DFT results

Mg2Cd5Te7 (R3m) by DFT (PBEsol) -> C13 27.10 GPa, C33 63.67 GPa, C44 11.49 GPa, Poisson's ratio (Hill) 0.349, polycrystalline P-wave velocity 3.307 km/s, polycrystalline shear wave velocity 1.592 km/s
cubic TaZn$_4$Zr (#216) by r2SCAN meta-GGA -> ρ 9.529 g cm⁻³, avg. NN distance r$_{NN}$ 2.683 Å, cell parameter a 7.192 Å, Ta-site bond length averaged over the 16 nearest neighbours 3.014 Å
monoclinic BrCl (#14) by PET-OMAD-S+D3(BJ) (machine-learned potential) -> V/N 27.6 Å^3/atom
monoclinic AgAuPt$_2$ (#10) by DFT-LDA -> electronic density of states near the Fermi level (within about 0.2 eV) 0.489 states/eV per atom, average v$_F$ 6.250 10⁵ m/s, G$_H$ 64.41 GPa, Hill-averaged Young's modulus 176.8 GPa, Poisson's ratio (Hill) 0.372, polycrystalline P-wave velocity 4.111 km/s
Ir2Hg5 (C2/m), on the lattice of Ir2Ag5 by DFT (PBEsol) -> lowest Γ-point phonon frequency excluding acoustic modes (imaginary reported as negative) 67.27 cm-1
ilmenite-type NaNbO3 (R-3), -2% biaxial strain in the (0001) plane by DFT (PBEsol) -> static dielectric constant ε$_0$ 14.1 [measured: unstrained NaNbO3 (perovskite, Pbcm): static permittivity = 350]
Ta2InC (R3m) by r²SCAN+rVV10 -> V/N 15.3 Å^3/atom
CMn2 (#164) by MACE-MPA-0 (machine-learned potential) -> lowest Γ-point phonon frequency excluding acoustic modes (imaginary reported as negative) 176.2 cm-1
tetragonal AlBaCd (#139) by r2SCAN meta-GGA -> electronic density of states near the Fermi level (within about 0.2 eV) 0.609 states/eV per atom
monoclinic Ag$_2$GaInSe$_2$Te$_2$ (#5), biaxially strained by +1% in the (001) plane by HSE06 hybrid DFT -> maximum first-shell bond length around selenium 2.766 Å, perpendicular strain ε$_⊥$ along the (001) normal -0.829 %
orthorhombic LaN$_2$OTa (#46) by r²SCAN-L -> conduction-band effective mass 0.44 mₑ
triclinic Al$_3$GaO$_{12}$Y$_4$ (#2) by OFR2 -> enthalpy of formation -3.30 eV/atom
hexagonal BiCo (#194) by DFT (PBEsol) -> V/N 18.0 Å^3/atom
tetragonal AlBeGaTe$_4$ (#82), biaxially strained by -0.8% in the (001) plane by PET-MAD-S 1.6+D3(BJ) (machine-learned potential) -> elastic strain energy 0.770 meV atom⁻¹, ⟨σ$_∥$⟩ (tension positive) -0.555 GPa
trigonal Cd$_2$Hg$_2$Se$_3$Te (#156) by DFT (PBEsol) -> enthalpy of formation -0.33 eV/atom
GeSi2 (P-3m1), at 0.5 GPa by HSE06 hybrid DFT -> theoretical direct band gap 1.971 eV
orthorhombic Co$_5$Hf (#65) by DFT (PBEsol) -> V/N 11.7 Å^3/atom
tetragonal magnesium monosulfide (#136) by DFT-LDA (remark: without LO-TO splitting) -> highest Γ-point phonon frequency 377 cm-1 [measured: MgS (Fm-3m): highest zone-centre phonon = 240 cm⁻¹ (infrared spectroscopy)]
monoclinic magnesium molybdate (#14) by DFT-LDA -> enthalpy of formation -2.25 eV/atom [measured: MgMoO4 (monoclinic, C2/m): formation enthalpy = -2.419 eV/atom (298 K)]
cubic Ba$_4$O$_3$ (#215) by r2SCAN meta-GGA -> enthalpy of formation -2.31 eV/atom
orthorhombic C$_2$N$_2$TaZr$_3$ (#65) by r2SCAN meta-GGA -> ρ 8.735 g cm⁻³, avg. NN distance r$_{NN}$ 2.270 Å, cell parameter a 6.479 Å, lattice parameter b 9.197 Å, unit-cell edge length c 3.233 Å, Ta-site bond length averaged over the 6 nearest neighbours 2.248 Å
monoclinic BaO$_8$P$_2$Si (#12), external pressure of 6 GPa by GW (G₀W₀@HSE06) -> theoretical band gap E$_g$ 8.91 eV
orthorhombic MgO$_5$SnZn$_3$ (#44) by DFT (PBEsol) -> enthalpy of formation -1.57 eV/atom
monoclinic BIn$_3$N$_2$PSb (#8) by PET-OMAD-S (machine-learned potential) (remark: without LO-TO splitting) -> highest Γ-point phonon frequency 851 cm-1